## NiSi3P4 in P-43m
GGA-PBE results
ΔE_f: -0.25 eV atom⁻¹

## Na2SiN2 in P42/mcm
HSE results
V/N: 12.7 Å³/atom

## K4PbO3 in Cc, no spin
r²SCAN results
ΔE_f: -1.33 eV atom⁻¹

## orthorhombic Ba(CN)₂ in Pnma, #62
r²SCAN results
magnetic moment per atom: 0.00 μB/atom

## Ba2LaSbO6 in R-3
r²SCAN results
ΔE_f: -2.86 eV atom⁻¹

## Ag2O in I41/amd
GGA-PBE results
V/N: 15.8 Å³/atom
measured: Ag2O (Pn-3m): volume = 17.98 Å³/atom (diffraction)

## LiCaN in Pnma
HSE06 with spin-orbit coupling results
difference between the direct and fundamental band gaps (HSE06+SOC): 0.00 eV
SOC-induced band gap narrowing (HSE06): 0.00 eV

## monoclinic Ti₃S₂Br₄ in Cm, #8
r²SCAN results
ΔE_f: -1.45 eV atom⁻¹

## tetragonal TiAl₂Ge in I4/mmm, #139
r²SCAN results
density ρ: 4.67 g cm⁻³
energy relative to competing phases: 25 meV/atom
energy of cohesion: 4.32 eV atom⁻¹
N(E_F): 0.44 per eV per atom

## rhombohedral MnFeCrTcO₆ in R3, #146
r2SCAN+U results
ΔE_f: -1.93 eV atom⁻¹

## rhombohedral NaMgVO₄ in R3̄, #148
r²SCAN results
magnetic moment per atom: 0.00 μB/atom

## monoclinic KNb₂O₃N in Pm, #6, spin-paired calculation
r2SCAN+rVV10 results
theoretical bandgap energy: 0.71 eV

## hexagonal Ca₂Mg₃In in P6₃/mmc, #194
r²SCAN results
magnetic moment per atom: 0.00 μB/atom

## CaPtO2(OH)2 in Fdd2, no spin
r2SCAN+rVV10 results
density ρ: 6.49 g cm⁻³
energy of cohesion: 4.55 eV atom⁻¹

## GaOCl in Pca21
r2SCAN+D4 results
density ρ: 3.40 g cm⁻³
energy relative to competing phases: 1 meV/atom

## tetragonal LaAgAs₂ in P4/nmm, #129
r2SCAN+rVV10 results
ΔE_f: -0.95 eV atom⁻¹